DFT results

chalcopyrite CuInS$_2$
functional: PET-OMat-S (machine-learned potential)
bulk modulus: 64 GPa
observed: bulk modulus 75 GPa

Te (space group Pm-3m), (111) slab, 10.9 Å thick film
functional: r²SCAN
electron affinity: 5.53 eV
observed: Te (hexagonal, P3121): electron affinity 4.44 eV

Sr$_2$PdNiAs$_4$ (space group Amm2), (110) slab, 7.8 Å thick film
functional: HSE
work function: 3.71 eV

Ba2V2O7 (space group P-1), Mo substituting for V (5-fold site), 1 in 8
functional: DSH
theoretical gap between filled and empty levels: 4.048 eV
net spin moment of the cell: 1 μB
largest spin moment on one atom: 0.523 μB